DFT results

## ZnAl₂ (space group P3̄m1, #164), biaxially strained by -1% in the (0001) plane
PBE results
remark: doubtful: the k-mesh, or the interpolation on it, may be too coarse; without LO-TO splitting
highest zone-center phonon frequency: 267 cm⁻¹

## stannite Cu₂ZnSnSe₄
MACE-MPA-0 (machine-learned potential) results
remark: without LO-TO splitting
highest zone-center phonon frequency: 211 cm⁻¹
measured: Cu2ZnSnSe4 (I-4): highest zone-centre phonon = 236 cm⁻¹ (powder, Raman)